Computed values

With HSE, we obtain for silicon disulfide (space group Pna21, #33) a heat of formation of -0.68 eV atom⁻¹. In experiments on SiS2 (Ibam), the formation enthalpy is -250.6 kJ/mol, or -0.8658 eV/atom (298 K).
With HSE, we obtain for Au3Rh2NiAg6 (space group Cmmm, #65) a magnetization M of 0.19 μ_B/atom.
Calculations on Al8PtCuGd2Ge4 (space group C2/m, #12) with HSE yield a magnetization M of 0.89 μ_B/atom.
Calculations on the point defect P(O) (next to 2 Cd and 2 Sn) in Sn3Cd2MgO6 (space group P1, #1) (1 in every 12 substituted) with MS-PBEl yield a calculated maximum bandgap in the neighbourhood of the Fermi energy of 0.779 eV and a calculated HOMO-LUMO energy gap ΔEHL of 0.357 eV.
With r²SCAN, we obtain for the (0001) facet of CuNi3Co3 (space group P63/m, #176) (film thickness 10.0 Å) a mean nearest-neighbor separation of 2.430 Å, a geometric slab thickness excluding atomic radii of 8.285 Å and a shortest nearest-neighbor distance of 2.413 Å.
Calculations on the (110) facet of Mn4TaHf3 (space group P4/mmm, #123) (film thickness 4.4 Å) with r²SCAN yield a DOS near EF (about ±0.2 eV) of 1.021 states/eV per atom, a near-EF spin polarization of -24.63 % and a maximum local spin moment of 3.284 Bohr magnetons.
With r²SCAN, we obtain for the point defect W(Nb)× in AlWNbTi (space group F-43m, #216) (32 atoms per supercell) a mean outward relaxation of the nearest neighbours around the defect of -0.043 Å and a maximum host-atom displacement of 0.049 Å.
Calculations on Ba4Cu4Co2O4Se3S (space group Amm2) with HSE (remark: doubtful: it includes the strain energy of another functional's geometry) yield a heat of formation of -1.51 eV atom⁻¹.
Calculations on the (110) surface of Cd2ZnSe3 (space group Cmc21) (8.2 Å film) with GGA-PBEsol yield a calculated band-gap energy of 1.67 eV. As measured, bulk Cd2ZnSe3 (alloy, P63mc) has a band gap of 1.99 eV (295 K, photoluminescence).
Calculations on VTaB3 (space group Cmcm, #63) with HSE yield a DOS near EF (about ±0.2 eV) of 0.264 states/eV per atom.
With MACE-MPA-0 (machine-learned potential), we obtain for Pt2Ti2Mg (space group P4/mbm, #127) a cell volume per atom of 17.2 Å³/atom.
Calculations on Ru substituting for Nb in A15 Nb3Pt (space group Pm-3n) (1 in 24) with MACE-MPA-0 (machine-learned potential) yield a substitutional energy of 0.23 eV.
Calculations on CuPtBa2 (space group R3m, #160) with PET-MAD-S 1.6 (machine-learned potential) (remark: without LO-TO splitting) yield an ω_max(Γ) of 158 1/cm.
Calculations on the point defect Ga(Al) (8-fold site) in Al4Co2Sc3 (space group P-6, #174) (1 in every 12 substituted) with r²SCAN yield a unit-cell parameter a of 7.252 Å, a c lattice constant of 3.234 Å, a mean dopant–neighbour distance over the 2 closest atoms of 2.476 Å and a change in cell volume per atom of -0.264 %.
With r²SCAN+SOC, we obtain for the point defect Cu(Hf) in dihafnium silicide (space group I4/mcm, #140) (Cu doping level: 6.25%) a DOS near EF (about ±0.4 eV) of 0.544 states/eV per atom.
Calculations on the (110) surface of Y4NbN5 (space group I4) (5.3 Å film) with PET-OMat-S (machine-learned potential) yield a surface energy γ of 1.42 J/m^2.